Computed values

formula; symmetry; case; experiment; functional; remark; result
orthorhombic TaRuP; Pnma, #62; in the TaFeP lattice; -; PBEsol+DMFT; -; "maximum long-time d-shell magnetic moment in the paramagnetic phase 0.028 μB; highest instantaneous on-site magnetic moment of the d electrons 1.434 μB; quasiparticle mass renormalization 1.046"
cubic Mn2CoGe; F-43m, #216; -; -; hybrid DFT (HSE06); doubtful: the run may have ended in a false, metastable or unconverged electronic or spin state; volume 13.4 Å³ per atom
tetragonal PtAlIn; P4/nmm, #129; +2.25% axial strain in the [100] direction; -; r2SCAN-L; -; "density of states within about 0.2 eV of the Fermi energy 0.394 states/eV per atom; axial stress under uniaxial loading (tensile positive) 2.122 GPa"
LiTiNO; Pmmn; -; -; DFT (PBEsol); -; lowest q = 0 optical phonon frequency ν_opt (minus sign if imaginary) 117.3 1/cm
tetragonal BaLuMn2O6; P4/mmm, #123; -; -; PBEsol+U; -; volume 11.1 Å³ per atom
defect chalcopyrite HgGa2Se4; -; -; density = 6.1 g/cm³ (direct experimental density, not x-ray), a = 5.715, c = 10.78 Å (defect chalcopyrite, 298 K); DFT (r2SCAN); -; "crystallographic density Dx 5.947 g cm⁻³; nearest-neighbor distance averaged over all atoms 2.460 Å; lattice parameter a 5.811 Å; lattice parameter c 10.85 Å; mean Se-site bond distance (CN = 3) 2.509 Å"
monoclinic Ti12FeCo3; C2/m, #12; biaxial ε∥ = -3%, (001) plane; -; DFT (PBEsol); -; "density of states within about 0.4 eV of the Fermi energy 1.170 states/eV per atom; energy relative to the unstrained structure 20.44 meV atom⁻¹; average of the two in-plane principal stresses (tension taken as positive) -7.334 GPa"
tetragonal Sc2Co9Ga; P4/mmm, #123; -; -; DFT-LDA; -; magnetic moment per atom 0.86 μ_B/atom
hexagonal Sc3YN2; P6_3/mmc, #194; 8 GPa; -; MVS; -; density of states within about 0.4 eV of the Fermi energy 0.651 states/eV per atom
C4H6N4O4; R-3; at 4 GPa; -; r2SCAN+D4; -; calculated direct band gap 3.088 eV
orthorhombic Cu2GeSe3; Cmc2_1, #36; -; Cu2GeSe3 (Cc): volume = 21.48 Å³/atom (293 K, diffraction); DFT (r2SCAN); -; volume 21.6 Å³ per atom
Sb4Se3; R-3m; +3% biaxial strain in the (0001) plane; -; PET-OMAD-S+D3(BJ) (machine-learned potential); -; "energy relative to the unstrained structure 5.812 meV atom⁻¹; average of the two in-plane principal stresses (tension taken as positive) 1.238 GPa"
orthorhombic V4WCr3N4; Amm2, #38; in the Nb4WCr3N4 lattice; -; DFT (r2SCAN); -; "nearest-neighbor distance averaged over all atoms 2.037 Å; mean V-site bond distance (CN = 5) 2.173 Å"
monoclinic Ag2CaBr4; C2/m, #12; -; -; PET-OMAD-S (machine-learned potential); -; "Voigt–Reuss–Hill shear modulus 6.28 GPa; modulus of elasticity (Hill average) 17.17 GPa; VRH Poisson's ratio 0.367; longitudinal acoustic velocity (polycrystalline average) 2.515 km s⁻¹; aggregate shear-wave velocity VS 1.151 km s⁻¹; elastic Debye temperature θD 126.0 K"
tetragonal Ga4Bi2SeS; I-4m2, #119; -; -; SevenNet-0 (machine-learned potential); -; formation energy per atom -0.13 eV/atom
tetragonal Pb3O4; P4_2/mbc, #135; biaxial ε∥ = -1%, (100) plane; unstrained Pb3O4 (P42/mbc): volume = 18.20 Å³/atom (293 K, diffraction); SevenNet-0 (machine-learned potential); -; volume 19.7 Å³ per atom
tetragonal ZrCo2Si2; I4/mmm, #139; -; -; DFT (PBEsol); -; density of states within about 0.4 eV of the Fermi energy 0.570 states/eV per atom
monoclinic Li3CrH6; C2/m, #12; -; -; MS1; -; calculated band-gap energy 2.92 eV
Ti5Co; P4/mmm; -; -; BLYP; doubtful: the smearing may have much effect on the result; largest on-site spin moment 0.008 μB
Hf4Ta4TeSe3; I4mm; -; -; r2SCAN+rVV10+SOC; -; formation energy per atom -0.78 eV/atom
R-phase NiTi; P-3, #147; biaxial ε∥ = -2%, (0001) plane; "unstrained NiTi (austenite, Pm-3m): density = 6.45 g/cm³ (typical value for wire); unstrained NiTi (P-3): a = 7.341, c = 5.27 Å (diffraction)"; DFT (r2SCAN); -; "lattice parameter a 7.069 Å; lattice parameter c 5.479 Å; crystallographic density Dx 6.717 g cm⁻³; nearest-neighbor distance averaged over all atoms 2.447 Å; minimum distance from Ni to its nearest neighbors 2.391 Å; longest Ni bond length in the first coordination shell 3.088 Å"
rhombohedral Ce2Rh3Al; R-3m, #166; -; -; DFT (PBEsol); -; "elastic modulus C33 273.7 GPa; elastic modulus C44 16.63 GPa; VRH Poisson's ratio 0.367"
monoclinic Hf2CoNiSi2Ge2; Pm, #6; ordering with Pm symmetry, 75% of pairs unlike; -; DFT (PBEsol); -; volume 14.5 Å³ per atom
rhombohedral Ga5Al2As4P3; R3m, #160; -; -; DFT (PBEsol); -; formation energy per atom -0.38 eV/atom